SnGeO4 [Cmmm], +2% uniaxial strain along [001]
functional: GGA-PBE
maximum first-shell bond length around tin: 2.095 angstrom
strain averaged over the two transverse directions: -0.700 %

AlNaSi [P4/nmm, No. 129], (110) plane strained biaxially by -1%
functional: LDA
atomic volume: 19.6 A^3/atom
expt.: unstrained AlNaSi (P4/nmm): volume = 21.03 Å³/atom (diffraction)

2H-tungsten(IV) selenide, (0001) plane strained biaxially by -4.5%
functional: HSE03
calculated direct gap Eg,dir: 1.821 eV
expt.: unstrained WSe2 (P63/mmc): smallest direct gap = 1.69 eV (0 K, reflectance of the A exciton)

Cu4Ag2GaSn [Amm2], -2% biaxial strain in the (010) plane
functional: r²SCAN+rVV10
D(E) averaged from about 0.2 eV below to about 0.2 eV above EF: 0.258 states/eV per atom

Ca2Ge [Fm-3m], +1.5% biaxial strain in the (001) plane
functional: GGA-PBE
remark: doubtful
static εr: 19.9

α-copper indium selenide, (001) plane strained biaxially by -1.5%
functional: GGA-PBEsol
lattice parameter a: 5.681 angstrom
cell length c: 11.84 angstrom
crystal density: 5.847 g/cm3
mean nearest-neighbour (NN) spacing: 2.444 angstrom
shortest bond length from Se to its first coordination sphere: 2.388 angstrom
maximum first-shell bond length around selenium: 2.612 angstrom
expt.: unstrained CuInSe2 (chalcopyrite, I-42d): a = 5.785, c = 11.57 Å (298 K), density = 5.77 g/cm³

RhIr₃Mn₄Si₄ [Pm, No. 6], -1.6% [010] uniaxial strain
functional: GGA-PBE
net spin moment: 1.16 μB per atom

FeNi₃ [C2/m, No. 12], ε_biax = +1% in the (001) plane, all other strains zero
functional: MACE-MPA-0 (machine-learned potential)
E_strain: 2.968 meV per atom
direction-averaged in-plane stress σip (positive for tension): 4.141 GPa

Al₂GaScN₄ [Pm, No. 6], (010) plane strained biaxially by +1.5%
functional: GGA-PBE
remark: doubtful
directional harmonic mean hole mass ⟨1/mh*⟩⁻¹: 1.390 m_0

TiHf₂O₆ [P-3m1, No. 164]
functional: optB88-vdW
electron band mass: 1.99 m_0

CaZrRh2In10 [Pmmm], -2.4% uniaxial strain along [001]
functional: GGA-PBE
lattice parameter a: 4.672 angstrom
b: 7.500 angstrom
cell length c: 9.102 angstrom
crystal density: 7.734 g/cm3
mean nearest-neighbour (NN) spacing: 2.872 angstrom
shortest bond length from Rh to its first coordination sphere: 2.727 angstrom

Zn₄SnS₅ [R3m, No. 160]
functional: PET-OMat-S (machine-learned potential)
frequency of the lowest Γ-point optical mode (negative values denote imaginary frequencies): 37.13 1/cm